First-principles data

[r²SCAN] WIr [I41/amd]: V/N = 15.0 Å3/atom [lab value: WIr (Pmma): volume 14.78 Å³/atom (diffraction)]
[PET-OMat-S (machine-learned potential)] Ga5P2As3 [I-4m2]: V/N = 22.6 Å3/atom